Simulation summary

When NaRhO2 (R-3m) is calculated with WC, the volume is 13.4 Å³/atom. We ran PET-OMat-S (machine-learned potential) on MnZn3 (P-6m2) (remark: not the ground state) and found that its energy relative to the P63/mmc phase is 74.21 meV/atom. Experimentally, unstrained Nd2O2Se (P-3m1) has a = 3.975, c = 6.985 Å (diffraction). We ran DFT-PBE on Nd2O2Se (P-3m1) (+1% biaxial strain in the (0001) plane) and found that its a-axis length is 4.033 Å, its length of lattice vector c is 6.946 Å, its ρ is 6.780 g/cc, its average nearest-neighbour interatomic distance is 2.465 Å, its minimum first-shell distance around O is 2.311 Å and its longest O bond length in the first coordination shell is 2.403 Å. We ran DFT-PBE on BaSrFe4 (C222_1) and found that its volume is 21.5 Å³/atom.